DFT results

We ran HSE03 on GeSi5N8 (space group Pm) and found that its calculated minimum direct energy gap is 5.367 eV. When SnCSi (space group C2/m) is calculated with LDA, the V/N is 16.4 Å³ per atom. We ran PBEsol on CdHgSe2 (space group P3m1) and found that its mass density is 6.835 g/cc, its nearest-neighbor distance averaged over all atoms is 2.645 Å, its lattice parameter a is 4.327 Å, its c lattice constant is 7.057 Å and its average distance from the Hg site to its 4 nearest neighbors is 2.655 Å. We ran rigid-ion Morse (force field) on cubic barium zirconate (space group Pm-3m) (+1.5% [001] uniaxial strain) and found that its V/N is 14.9 Å³ per atom. As measured, unstrained BaZrO3 (Pm-3m) has a volume of 14.73 Å³/atom (diffraction). We ran PET-OMat-S (machine-learned potential) on TaNbP2 (space group P-6m2) and found that its lowest optical phonon frequency at Γ (imaginary shown as negative) is 76.07 cm-1. When marcasite-type osmium diantimonide (+2% [100] uniaxial strain) is calculated with LDA (remark: doubtful: the gap is so narrow that the bands may be inverted), the CBM effective mass is 0.60 m₀. We ran WC on InP (indium phosphide) (-2% [111] uniaxial strain) and found that its hole eff. mass (directional harmonic avg.) is 0.114 m₀. As measured, unstrained InP (F-43m) has a hole mass of 0.64 m_e (density-of-states). When MoSi2-type TaNi2 ((100) plane strained biaxially by +1.5%) is calculated with MACE-MPA-0 (machine-learned potential), the lowest optical phonon frequency at Γ (imaginary shown as negative) is 137.6 cm-1. When Sc2AgCuCl8 (space group P-4) is calculated with SevenNet-l3i5 (machine-learned potential), the lowest optical phonon frequency at Γ (imaginary shown as negative) is 26.16 cm-1. When KCo2Ga9 (space group P6/mmm) is calculated with LDA, the V/N is 16.5 Å³ per atom. We ran r2SCAN on Mn2Ga4O9 (space group Pbam) and found that its maximum atom-resolved spin moment is 3.740 μ_B. We ran PBE on Ga2AlPAs2 (space group P3m1) and found that its hole eff. mass (directional harmonic avg.) is 0.129 m₀. When SiO2 (silica) (space group P1) ((001) plane strained biaxially by -1%) is calculated with PBEsol (remark: doubtful), the hole eff. mass (directional harmonic avg.) is 5.072 m₀. We ran r2SCAN on antiperovskite Sc3InB and found that its lattice parameter a is 4.688 Å, its mass density is 4.200 g/cc, its nearest-neighbor distance averaged over all atoms is 2.538 Å, its shortest B nearest-neighbour distance is 2.344 Å and its longest B–neighbour distance in the first coordination sphere is 2.344 Å. In the lab, it shows a = 4.56 Å (diffraction). We ran optB88-vdW on MgHg2CoO4 (space group Cm) (cell parameters taken from MgCd2CoO4) and found that its near-Fermi-level density of states (DOS, window half-width ≈ 0.4 eV) is 0.403 states/eV per atom and its maximum atom-resolved spin moment is 2.332 μ_B. When HfMoO5 (space group I4mm) (7.5 GPa) is calculated with PBEsol, the calculated band gap is 1.08 eV. We ran MACE-MPA-0 (machine-learned potential) on LuCo4Ni (space group P-6m2) and found that its single-crystal elastic constant C44 is 64.45 GPa. When NaCuO (space group I4/mmm) ((001) plane strained biaxially by -1%) is calculated with PBEsol, the CBM effective mass is 0.62 m₀. When Cd3ZnTe2Se2 (space group Cmm2) is calculated with LDA, the CBM effective mass is 0.05 m₀. When Ag5PS4Cl2 (space group Amm2) is calculated with PBEsol, the calculated band gap is 1.34 eV. As measured, it has a band gap of 2.71 eV (powder, UV-vis-NIR diffuse reflectance). When ZrVN2 (space group R-3m) (cell parameters taken from ZrTiN2) is calculated with r2SCAN, the near-Fermi-level density of states (DOS, window half-width ≈ 0.2 eV) is 0.535 states/eV per atom and the mean magnitude of the group velocity on the Fermi surface is 4.211 10⁵ m/s. We ran HSE06@PBE on Bi2Te3 (bismuth telluride) (space group R-3m) ((0001) plane strained biaxially by +1.6%) and found that its calculated minimum direct energy gap is 0.435 eV. Experiment gives unstrained Bi2Te3 (R-3m) a smallest direct gap of 0.18 eV. We ran PBE on CuAuTe (space group Cmcm) (remark: doubtful: it relaxed to a cell whose proportions differ from the given one's by over 8%) and found that its near-Fermi-level density of states (DOS, window half-width ≈ 0.2 eV) is 0.137 states/eV per atom. When MgZnO2 (space group P3m1) (-1.5% biaxial strain in the (0001) plane) is calculated with SevenNet-l3i5 (machine-learned potential), the strain energy per atom is 3.508 meV per atom and the mean in-plane stress (negative in compression) is -3.093 GPa.